1. tetragonal hafnium germanate (space group P4̄m2): DFT (PBEsol) enthalpy of formation -2.48 eV per atom
2. tetragonal Cs₂LaInI₆ (space group P4/mmm): HSE06 hybrid DFT (remark: doubtful: it includes the strain energy of another functional's geometry) enthalpy of formation -1.50 eV per atom
3. hexagonal CaAgSb (space group P6̄m2): PET-MAD-S 1.6 (machine-learned potential) stiffness matrix element C44 18.47 GPa, ν_H 0.261, polycrystalline longitudinal sound velocity 3.704 km/s, isotropic aggregate V_S 2.106 km/s, Debye characteristic temperature from elastic data 235.0 K
4. monoclinic C₂₄H₁₆ (space group P2₁), pressurized to 4 GPa: HISS theoretical lowest direct band-gap energy E_dir 1.143 eV, hole effective mass (harmonic mean over directions) 1.530 m_0; vs measured: C24H16 (P21): optical gap = 2.21 eV (film, UV-vis absorption onset)
5. triclinic CF₅NS₂ (space group P1̄): r2SCAN+D3(BJ) V/N 14.3 A^3/atom; vs measured: volume = 15.72 Å³/atom (diffraction)
6. rhombohedral Y₂Zn₁₇ (space group R3̄m), ε_biax = +1.2% in the (0001) plane: r2SCAN meta-GGA reflectance (589 nm) 61.22 %, real part of the complex refractive index at 589 nm 4.038, optical extinction coefficient at a wavelength of 589 nm 4.033, real part of the complex refractive index at 193 nm 0.466, optical extinction coefficient at a wavelength of 193 nm 2.147
7. hexagonal Ti₆SnBi₂ (space group P6̄2m): DFT (PBEsol) (remark: doubtful: the average over energy may be far from the value at the Fermi level itself, and can even change the other way) average DOS within approximately ±0.2 eV of the Fermi level 0.778 states/eV per atom
8. La3Cr2N6 (space group I4/mmm), spins ferromagnetic: r2SCAN meta-GGA theoretical band gap 0.00 eV